DFT results

formula  symmetry  system  theory  bulk modulus B [GPa]  experiment
niobium arsenide  I4$_{1}$md  on the lattice of NbP  PBE  249  NbAs (tetragonal, I41md): bulk modulus = 180 GPa (high-pressure XRD)
CdTe  P63/mmc  -  PBE  46  CdTe (cubic ZnS type, F-43m): bulk modulus = 42 GPa (mean cation polyhedral modulus, equals crystal's by symmetry)